Compound; Symmetry; Method; Remark; Result; measured
strontium gallium tantalate (Sr2GaTaO6); #87; G0W0 with the Bethe-Salpeter equation (from r2SCAN); -; "computed optical energy gap from BSE on top of G0W0 5.42 eV; lowest direct exciton energy (G0W0+BSE) 5.42 eV; computed exciton binding energy included in the optical gap 0.94 eV"; -
spinel zinc gallate; -; G0W0 with the Bethe-Salpeter equation (from r2SCAN); estimated for the indirect exciton, with the direct one at 5.00 eV; computed optical energy gap from BSE on top of G0W0 4.75 eV; -
Ge2O6Zr; #162; G0W0 with the Bethe-Salpeter equation (from r2SCAN); estimated for the indirect exciton, with the direct one at 5.38 eV; computed optical energy gap from BSE on top of G0W0 5.16 eV; -
wurtz-kesterite Li2S4SnZn; -; G0W0 with the Bethe-Salpeter equation (from r2SCAN); -; "computed optical energy gap from BSE on top of G0W0 3.77 eV; lowest direct exciton energy (G0W0+BSE) 3.77 eV; computed exciton binding energy included in the optical gap 0.26 eV"; band gap 2.87 eV (powder, diffuse reflectance)
Cd3HgSe4; #215; G0W0 with the Wannier-Mott model (from r2SCAN); with the binding by the Wannier-Mott model; "computed optical energy gap from BSE on top of G0W0 1.13 eV; lowest direct exciton energy (G0W0+BSE) 1.13 eV"; -
potassium molybdate (K2MoO4); #12; G0W0 with the Bethe-Salpeter equation (from r2SCAN); estimated for the indirect exciton, with the direct one at 4.63 eV; computed optical energy gap from BSE on top of G0W0 4.41 eV; -
calcium orthostannate (Ca2SnO4); #55; G0W0 with the Bethe-Salpeter equation (from r2SCAN); -; "computed optical energy gap from BSE on top of G0W0 4.83 eV; lowest direct exciton energy (G0W0+BSE) 4.86 eV; computed exciton binding energy included in the optical gap 0.35 eV"; band gap 5.05 eV
AlSe3Y; #6; G0W0 with the Bethe-Salpeter equation (from r2SCAN); -; "computed optical energy gap from BSE on top of G0W0 2.84 eV; lowest direct exciton energy (G0W0+BSE) 2.90 eV; computed exciton binding energy included in the optical gap 0.35 eV"; -
AlInS3; #169; G0W0 with the Bethe-Salpeter equation (from r2SCAN); estimated for the indirect exciton, with the direct one at 3.66 eV; computed optical energy gap from BSE on top of G0W0 3.58 eV; -
Mg2GeO4; Fd-3m; G0W0 with the Bethe-Salpeter equation (from r2SCAN); -; "computed optical energy gap from BSE on top of G0W0 6.11 eV; lowest direct exciton energy (G0W0+BSE) 6.11 eV; computed exciton binding energy included in the optical gap 0.45 eV"; Mg2GeO4 (spinel, Fd-3m): optical gap 5.1 eV (film, spectroscopic ellipsometry)
cubic double perovskite barium magnesium tungstate; -; G0W0 with the Bethe-Salpeter equation (from r2SCAN); -; "computed optical energy gap from BSE on top of G0W0 3.83 eV; lowest direct exciton energy (G0W0+BSE) 3.89 eV; computed exciton binding energy included in the optical gap 1.04 eV"; -
Ag2ZnSnTe4; I-4; G0W0 with the Wannier-Mott model (from r2SCAN); with the binding by the Wannier-Mott model; "computed optical energy gap from BSE on top of G0W0 0.87 eV; lowest direct exciton energy (G0W0+BSE) 0.87 eV"; -
zinc borate phosphate (Zn3(BO3)(PO4)); #33; G0W0 with the Bethe-Salpeter equation (from r2SCAN); estimated for the indirect exciton, with the direct one at 5.89 eV; computed optical energy gap from BSE on top of G0W0 5.67 eV; -
clinopyroxene magnesium metagermanate; -; G0W0 with the Bethe-Salpeter equation (from r2SCAN); estimated for the indirect exciton, with the direct one at 5.44 eV; computed optical energy gap from BSE on top of G0W0 5.28 eV; MgGeO3 (Pbca): optical gap 5.68 eV (polycrystal, 295 K, diffuse reflectance)
ilmenite-type ZnSnO3; R-3; G0W0 with the Wannier-Mott model (from r2SCAN); with the binding by the Wannier-Mott model; "computed optical energy gap from BSE on top of G0W0 3.57 eV; lowest direct exciton energy (G0W0+BSE) 3.67 eV"; band gap 3.7 eV (powder, optical absorption)
InS3Sc; #36; G0W0 with the Bethe-Salpeter equation (from r2SCAN); estimated for the indirect exciton, with the direct one at 3.16 eV; computed optical energy gap from BSE on top of G0W0 3.06 eV; -